Computed values

* Cu3Cl4 (No. 121): r2SCAN meta-GGA volume 21.1 Å³/atom
* CaP3 (No. 2): r2SCAN+rVV10 volume 19.9 Å³/atom
* defect chalcopyrite ZnGa2Te4: r2SCAN+rVV10 volume 30.1 Å³/atom
* LiRhCu (No. 156): DFT (PBE) volume 13.1 Å³/atom
* GaIBr4Cl4 (No. 1): rev-vdW-DF2 volume 32.6 Å³/atom
* CsRbPd2Te4 (No. 20): r2SCAN+rVV10 volume 35.1 Å³/atom
* KLaS2 (No. 194): r2SCAN+rVV10 volume 28.8 Å³/atom; vs experiment: KLaS2 (R-3m): volume 28.79 Å³/atom (300 K, diffraction)
* SrAuH (No. 129): HSE06 hybrid DFT volume 20.7 Å³/atom
* alpha-ZrF4: r2SCAN meta-GGA volume 12.1 Å³/atom; vs experiment: volume 12.04 Å³/atom (293 K, diffraction)
* BaSn3 (No. 221): r2SCAN meta-GGA volume 30.6 Å³/atom; vs experiment: BaSn3 (P63/mmc): volume 30.93 Å³/atom (120 K, diffraction)
* PdIn3 (No. 123): r2SCAN meta-GGA volume 21.9 Å³/atom
* Y4NiCu3Si4 (No. 25): r2SCAN meta-GGA volume 18.6 Å³/atom
* Y2BiI2 (No. 164): r2SCAN+rVV10 volume 35.2 Å³/atom
* Sn3O4 (No. 15): r2SCAN meta-GGA volume 17.7 Å³/atom
* AgTeSe (P-3m1): r2SCAN+rVV10 volume 23.5 Å³/atom
* δ-AlO(OH) (No. 31): r2SCAN meta-GGA volume 7.0 Å³/atom; vs experiment: volume 7.05 Å³/atom (diffraction)
* NaCa4(BO3)3 (No. 5): r2SCAN meta-GGA volume 11.6 Å³/atom; vs experiment: NaCa4(BO3)3 (Ama2): volume 11.50 Å³/atom (295 K, diffraction)
* B2 ThSb: r2SCAN meta-GGA volume 29.1 Å³/atom; vs experiment: ThSb (Fm-3m): volume 31.52 Å³/atom (diffraction)
* Na2Sr2Hg (P4/nmm): r2SCAN meta-GGA volume 38.5 Å³/atom
* Ti3Mo2Ga3H (No. 193): DFT (PBE) volume 14.4 Å³/atom
* TiNbCN (No. 160): r2SCAN meta-GGA volume 10.4 Å³/atom
* Mg2RuH6 (Fm-3m): r2SCAN meta-GGA volume 8.0 Å³/atom
* CuGa2S3Br (No. 8): r2SCAN meta-GGA volume 21.6 Å³/atom
* CaCu5-type SrCu5 (No. 191): r2SCAN meta-GGA volume 15.7 Å³/atom; vs experiment: volume 16.21 Å³/atom (diffraction)
* TeI2Br (C2/m): optB86b-vdW volume 42.1 Å³/atom
* NaNb2S4 (P2/m): r2SCAN+rVV10 volume 20.1 Å³/atom
* Li2MgSnTe4 (No. 121): r2SCAN+rVV10 volume 32.2 Å³/atom
* Ni2Po2Cl (R-3m): r2SCAN meta-GGA volume 21.9 Å³/atom
* CuGe2ICl2 (No. 164): r2SCAN+D4 volume 27.8 Å³/atom
* K2CdP2O7 (No. 15): r2SCAN meta-GGA volume 13.9 Å³/atom; vs experiment: volume 13.78 Å³/atom (diffraction)
* Na2LaPdBi4 (No. 129): r2SCAN+rVV10 volume 27.4 Å³/atom
* (NO)(BF4) (No. 8): optB86b-vdW volume 13.1 Å³/atom